Simulation summary

| crystal | symmetry | system | theory | remark | result | measured |
|---|---|---|---|---|---|---|
| TeS$_{2}$ | C2, No. 5 | +6.75% shear strain between [001] and [010] | HSE06+D3 | - | theoretical minimum direct band gap 2.704 eV; energy difference ΔE with respect to the unstrained lattice 6.210 meV per atom; shearing stress (τ) 0.983 GPa | - |
| Pb$_{4}$CdS$_{3}$Se$_{2}$ | I4mm, No. 107 | - | HISS | - | theoretical minimum direct band gap 1.240 eV | - |
| CdZn5Te6 | P-4m2 | - | HSE06 | - | theoretical minimum direct band gap 2.071 eV | - |
| NaAu$_{3}$HfTe$_{4}$ | P$\bar{4}$3m, No. 215 | - | r2SCAN0 | - | theoretical minimum direct band gap 2.422 eV | - |
| rhombohedral As$_{2}$Te$_{3}$ | - | +1.6% biaxial strain in the (0001) plane | HISS | - | theoretical minimum direct band gap 0.486 eV | unstrained As2Te3 (monoclinic, C2/m): band gap 1.0 eV (0 K) |
| Li$_{5}$CuO$_{2}$Te | P4/mmm, No. 123 | - | mTASK | - | theoretical minimum direct band gap 2.987 eV | - |
| PbZn4SSe4 | R3m | on the lattice of CdZn4SSe4 | r2SCAN+rVV10 | - | theoretical minimum direct band gap 1.447 eV | - |
| Be2Hg5Te7 | R3m | - | HSE06 | - | theoretical minimum direct band gap 0.366 eV; hole conductivity effective mass (directional harmonic mean) 0.105 m0 | - |
| ScGaAl$_{2}$N$_{4}$ | P$\bar{4}$2m, No. 111 | - | PBEsol | - | theoretical minimum direct band gap 3.351 eV | - |
| Ba3N2 | R-3c | - | GLLB-SC | - | theoretical minimum direct band gap 1.276 eV | - |
| NaScO$_{2}$ | R3m, No. 160 | - | HLE17 | - | theoretical minimum direct band gap 4.835 eV | - |
| Mg2BeP2 | P3m1 | - | LDA | doubtful: the result may owe much to the strain of another method's geometry | theoretical minimum direct band gap 1.843 eV | - |
| Bi$_{2}$Sb$_{2}$STe$_{5}$ | R3m, No. 160 | - | HISS | - | theoretical minimum direct band gap 0.786 eV | - |
| TiPdGe | F-43m | -1.5% biaxial strain in the (110) plane | vdW-DF-C09 | - | theoretical minimum direct band gap 1.372 eV | - |
| BeLiVO$_{4}$ | I$\bar{4}$, No. 82 | +0.75% biaxial strain in the (100) plane | r2SCAN | - | theoretical minimum direct band gap 4.061 eV | - |
| Al2Sc3N5 | C2/m | - | LC-ωPBE | - | theoretical minimum direct band gap 7.551 eV | - |
| LaAuSO$_{2}$ | P2$_{1}$, No. 4 | - | evGW0@r2SCAN | - | theoretical minimum direct band gap 3.239 eV | - |
| AlPS$_{4}$ | I$\bar{4}$, No. 82 | +1% biaxial strain in the (001) plane | r2SCAN | - | theoretical minimum direct band gap 3.026 eV | - |
| BaAl2O4 | Ama2 | +2% biaxial strain in the (001) plane | SCAN+rVV10 | - | theoretical minimum direct band gap 4.362 eV | unstrained BaAl2O4 (P63): band gap 5.8 eV (approximate) |
| AgCuIn2Se4 | I-4 | +1.5% shear strain between [001] and [100] | r2SCAN | doubtful: the gap is so narrow that the bands may be crossed or inverted | theoretical minimum direct band gap 0.106 eV | AgCuIn2Se4 (alloy, I-42d): band gap 1.14 eV (film, optical absorption) |
| SnSiGe$_{2}$ | P$\bar{4}$m2, No. 115 | -2.25% biaxial strain in the (001) plane | WC | doubtful: the gap is so narrow that the bands may be crossed or inverted | theoretical minimum direct band gap 0.097 eV | - |
| SnS | Cmc2$_{1}$, No. 36 | -4.5% biaxial strain in the (001) plane | rev-vdW-DF2 | - | theoretical minimum direct band gap 0.998 eV | unstrained SnS (orthorhombic, Pnma): smallest direct gap 1.3 eV (approximate) |
| CuBO$_{2}$ | I$\bar{4}$2d, No. 122 | - | r2SCAN | - | theoretical minimum direct band gap 1.297 eV | - |
| GeSi$_{2}$C$_{3}$ | P3m1, No. 156 | on the lattice of TiSi2C3 | optB88-vdW | - | theoretical minimum direct band gap 3.144 eV | - |
| rock salt CdS | - | -1% biaxial strain in the (001) plane | HSE06 | - | theoretical minimum direct band gap 2.617 eV | unstrained CdS (P63mc): band gap 2.4 eV (295 K) |
| Cd$_{4}$ZnS$_{5}$ | R3m, No. 160 | - | r2SCAN | - | theoretical minimum direct band gap 1.619 eV | - |
| Ba$_{4}$Te$_{3}$O | Pm$\bar{3}$m, No. 221 | - | PBEsol | - | theoretical minimum direct band gap 0.932 eV | - |
| BaSrTe$_{2}$ | R$\bar{3}$m, No. 166 | - | HSE06 | - | theoretical minimum direct band gap 2.953 eV | - |
| Al$_{3}$PSb$_{2}$ | I$\bar{4}$m2, No. 119 | -4.5% biaxial strain in the (001) plane | B3PW91 | - | theoretical minimum direct band gap 1.802 eV | - |
| Cu2ZnGeSe4 | I-4 | on the lattice of Cu2ZnSnSe4 | HISS+SOC | - | theoretical minimum direct band gap 1.191 eV | unstrained Cu2ZnGeSe4 (I-4): band gap 1.38 eV (powder, diffuse reflectance) |
| TlScF$_{6}$ | R$\bar{3}$, No. 148 | +3.6% uniaxial strain along [0001], other dimensions held | HSE06 | - | theoretical minimum direct band gap 6.237 eV | - |
| MgCdSn$_{2}$P$_{4}$ | I$\bar{4}$, No. 82 | - | HSE06 | - | theoretical minimum direct band gap 1.672 eV | - |